Task: estimate the DFT-r2SCAN result for AgIn$_2$F$_7$ (R$\bar{3}$m).
Answer: length of lattice vector a 3.812 Å, unit-cell parameter c 31.78 Å, ρ 5.859 g cm⁻³ and mean nearest-neighbour distance 2.181 Å

Q: What does TPSSh give for Na4TeO5 (I4) (+1% biaxial strain in the (110) plane, other dimensions held)?
A: The calculated minimum direct band gap is 3.187 eV.

Task: estimate the PET-OMat-S+D3(BJ) (machine-learned potential) result for HfSn$_2$S$_2$Se$_4$ (Cm).
Answer: volume 24.5 A^3/atom

Task: estimate the DFT-r2SCAN result for Mn$_2$Ir (C2/m) (P = 3 GPa).
Answer: density of states N(E) averaged over approximately E$_F$ ± 0.2 eV 0.950 states/eV per atom

Q: What does DFT (LDA) give for C$_3$H$_2$F$_6$O$_4$S$_2$ (P2$_1$) (P = 2 GPa)?
A: The calculated VBM–CBM gap is 5.40 eV.

Task: estimate the DFT-HSE06 result for SrO$_2$ (strontium peroxide) (I4/mmm) (P = 12 GPa).
Answer: volume 12.6 A^3/atom
Measurements on SrO2 (I4/mmm) at ambient pressure find a volume of 13.76 Å³/atom (diffraction).

Task: estimate the r2SCAN+D3(BJ) result for Cd3HgS4 (Pm-3m).
Answer: density of states N(E) averaged over approximately E$_F$ ± 0.2 eV 0.111 states/eV per atom

Task: estimate the DFT-PBEsol result for NbNi4Pd2Zn (P-4m2).
Answer: calculated VBM–CBM gap 0.00 eV

Q: What does DFT-PBEsol give for Fe$_2$Co$_5$Ni$_5$ (C2/m) ((010) biaxial strain, ε = +0.5%)?
A: The magnetization M is 1.37 μB/atom.

Q: What does DFT-r2SCAN give for CoCuSn (I4mm) (P = 8 GPa)?
A: The magnetization M is 0.26 μB/atom.

Q: What does PET-MAD-S 1.6 (machine-learned potential) give for Bi$_2$ScS$_4$I (C2/m) (remark: without LO-TO splitting)?
A: The highest phonon wavenumber at q = 0 (without LO–TO splitting) is 292 cm⁻¹.

Q: What does DFT-r2SCAN give for ordered In$_{0.5}$Ga$_{0.5}$P (P3m1)?
A: The volume is 22.9 A^3/atom.

Task: estimate the DFT-HSE06 result for NaAg$_2$AlF$_6$ (Fm$\bar{3}$m).
Answer: effective mass of electrons 0.51 m₀

Q: What does DFT-PBEsol give for Na$_3$VTe$_4$ (P$\bar{4}$3m)?
A: The direction-averaged hole mass m$_h$ (harmonic mean) is 2.262 m₀, the shear modulus (VRH average) is 1.45 GPa, the Hill Young's modulus E$_H$ is 4.03 GPa, the C11 is 12.55 GPa and the C12 is 2.75 GPa.

Task: estimate the DFT-r2SCAN result for Ga$_2$AlSb$_2$As (C222$_1$).
Answer: E$_f$ -0.32 eV per atom

Task: estimate the DFT-HSE06 result for RbTe (P$\bar{6}$2m) (P = 1 GPa).
Answer: calculated minimum direct band gap 1.783 eV and direction-averaged hole mass m$_h$ (harmonic mean) 1.201 m₀

Task: estimate the rev-vdW-DF2 result for Li$_2$RhGa (F$\bar{4}$3m) ((001) biaxial strain, ε = +2.4%).
Answer: density of states N(E) averaged over approximately E$_F$ ± 0.2 eV 0.341 states/eV per atom, ⟨v$_F$⟩ 7.405 10⁵ m/s and ⟨σ$_∥$⟩ (tension positive) 2.168 GPa

Task: estimate the DFT-HSE06 result for LaAsO$_4$ (lanthanum arsenate) (I4$_1$/amd).
Answer: C33 280.3 GPa, C44 43.21 GPa, Hill-averaged Poisson ratio 0.347, isotropic aggregate V$_P$ 5.668 km/s, polycrystalline transverse sound velocity 2.742 km/s and θ$_D$ from the mean sound velocity 372.6 K

Task: estimate the PET-MAD-S 1.6+D3(BJ) (machine-learned potential) result for Rb2MgIBr3 (Immm).
Answer: E$_f$ -1.95 eV per atom

Q: What does DFT-PBEsol give for ilmenite-type MgGeO3 (R-3) (-1% uniaxial strain along [1-100])?
A: The ΔE vs. the undeformed cell is 0.960 meV atom⁻¹ and the tension-positive uniaxial stress is -2.918 GPa.

Task: estimate the PBEsol+SOC result for LiCrSe$_2$ (P$\bar{3}$m1).
Answer: magnetization M 0.75 μB/atom

Q: What does DFT-r2SCAN give for Au$_3$Cu$_7$ (C2/m)?
A: The E$_f$ is -0.04 eV per atom.

Task: estimate the PBEsol+SOC result for WCuAl (Imma).
Answer: density of states N(E) averaged over approximately E$_F$ ± 0.2 eV 0.292 states/eV per atom

Task: estimate the DD-RSH-CAM result for ordered Sr$_{0.5}$Ca$_{0.5}$F$_2$ (P4/mmm) ((001) biaxial strain, ε = -2%).
Answer: calculated VBM–CBM gap 13.17 eV